Task: estimate the DFT (PBEsol) result for monoclinic In₂Al₃P₂Sb₃ (#8).
Answer: mean electron mass 0.08 m_e

Q: What does GW (G0W0@HSE06) give for Ti3PtS8 (R-3m) (+1.5% biaxial strain in the (0001) plane)?
A: The calculated band gap is 1.17 eV.

Task: estimate the HISS result for triclinic C₁₈H₁₀Cl₂ (#2) (at 2 GPa).
Answer: calculated smallest direct gap 1.781 eV and hole mass (harmonic mean over directions) 2.187 m_e

Q: What does DFT (LDA) give for triclinic iron rhodium sulfide (FeRh₂S₄) (#2) (on the lattice of FeRh2Se4)?
A: The net moment is 0.00 μB/atom.

Q: What does SG4 give for trigonal Be₄Mg₂Se₃Te₃ (#156)?
A: The elastic Debye temperature is 280.6 K.

Q: What does DFT (LDA) give for rock-salt GeSe?
A: The volume is 21.0 Å³/atom.
In experiments on GeSe (Pnma), the volume is 22.91 Å³/atom (diffraction).

Task: estimate the MACE-MPA-0 (machine-learned potential) result for triclinic yttrium tantalum niobium oxide (Y₂TaNbO₈) (#2).
Answer: volume 12.7 Å³/atom

Q: What does r²SCAN+rVV10 give for C2H8MnN2O4Te2 (P21/c) (at 8 GPa)?
A: The lattice constant a is 7.097 Å, the lattice constant b is 9.554 Å, the lattice constant c is 6.051 Å, the density is 3.591 g/cm³ and the mean distance to the nearest neighbour is 1.181 Å.

Q: What does HSE06+D3(BJ) give for monoclinic C₂As₂F₁₂N₂Te₄ (#14) (at 4 GPa)?
A: The calculated band gap is 1.99 eV.

Task: estimate the MACE-MPA-0 (machine-learned potential) result for orthorhombic strontium vanadium oxide (SrV₁₀O₁₅) (#64) (remark: doubtful: it relaxed to a cell whose proportions differ from the given one's by over 8%; without LO-TO splitting).
Answer: top optical phonon 540 cm-1

Task: estimate the LAK result for LiNbCoAl (P42/mmc).
Answer: density of states within about 0.4 eV of the Fermi level 0.333 states/eV per atom, spin polarisation near the Fermi level -21.32 % and largest spin moment on one atom 1.398 μB

Task: estimate the DFT (PBEsol) result for orthorhombic Gd-Cu-Al-Ga compound Gd₂Cu₂AlGa₅ (#38).
Answer: energy of formation -0.51 eV/atom

Task: estimate the r²SCAN+SOC result for YTiGe (P4/nmm) (remark: doubtful: it includes the strain energy of another functional's geometry).
Answer: energy of formation -0.80 eV/atom

Q: What does hybrid DFT (HSE06) give for Ta6FeC3S6 (C2/m) (remark: doubtful: a missing or small moment may come from starting with too little spin, or none)?
A: The density of states within about 0.4 eV of the Fermi level is 0.183 states/eV per atom.

Q: What does PET-OMat-S (machine-learned potential) give for Ba2Mg2Sb3 (C2/m) (+1% uniaxial strain along [001])?
A: The energy relative to the unstrained cell is 0.565 meV/atom and the uniaxial stress, positive in tension is 0.519 GPa.

Task: estimate the PBEsol+D3(BJ) result for triclinic C₁₀H₃Br₂Cl₂IN₂ (#1) (at 1 GPa) (remark: doubtful).
Answer: mean electron mass 3.65 m_e

Task: estimate the GAM result for orthorhombic Cu₂GeTe₃ (#43).
Answer: density of states within about 0.4 eV of the Fermi level 0.234 states/eV per atom

Q: What does DFT (r2SCAN) give for tetragonal Zr-Co-Sn compound Zr₂Co₂Sn (#127)?
A: The volume is 16.8 Å³/atom.

Task: estimate the r²SCAN+rVV10 result for tetragonal barium vanadium tin oxide (BaV₂SnO₆) (#123).
Answer: net moment 0.20 μB/atom

Q: What does PET-OMat-S (machine-learned potential) give for tetragonal niobium selenide (Nb₅Se₄) (#87)?
A: The volume is 19.2 Å³/atom.

Task: estimate the MACE-MPA-0 (machine-learned potential) result for Y2Ni3InGe4 (P-4m2).
Answer: energy of formation -0.58 eV/atom

Task: estimate the DFT (PBEsol) result for rhombohedral Ag-Au compound AgAu (#166).
Answer: density 15.07 g/cm³, mean distance to the nearest neighbour 2.868 Å, lattice constant a 2.881 Å and mean distance from the Ag site to its 12 nearest neighbours 2.874 Å

Q: What does DFT (r2SCAN) give for orthorhombic lead magnesium lanthanum oxide (PbMgLa₂O₅) (#71)?
A: The hole mass (harmonic mean over directions) is 0.926 m_e.

Q: What does DFT (PBEsol) give for Ag5Zn4 (I4/mmm)?
A: The volume is 15.5 Å³/atom.

Task: estimate the hybrid DFT (HSE06) result for hexagonal lanthanum yttrium oxide (LaYO₃) (#187) (-1.6% biaxial strain in the (0001) plane).
Answer: calculated band gap 3.14 eV

Q: What does hybrid DFT (HSE06) give for trigonal ZnSn₅Se₃Te₃ (#156)?
A: The calculated band gap is 0.00 eV.

Task: estimate the HSEsol result for MnPd2Ag (P4/mmm) (at 16 GPa).
Answer: volume 14.0 Å³/atom

Task: estimate the DFT (r2SCAN) result for cubic palladium nickel sulfide (PdNi₃S₄) (#215).
Answer: energy of formation -0.23 eV/atom

Task: estimate the SevenNet-0 (machine-learned potential) result for tetragonal tantalum cobalt germanide (TaCoGe₂) (#129) (remark: without LO-TO splitting).
Answer: top optical phonon 259 cm-1

Task: estimate the hybrid DFT (HSE06) result for cubic Mg-Nb-Fe-Al compound MgNbFeAl (#216).
Answer: calculated smallest direct gap 1.652 eV

Task: estimate the rev-vdW-DF2 result for monoclinic Pb₃Sb₂O₈ (#12).
Answer: hole mass (harmonic mean over directions) 1.475 m_e

Q: What does HSE06+D3 give for PICl6 (P-421m)?
A: The calculated smallest direct gap is 3.452 eV and the median energy of the optical transitions is 9.683 eV.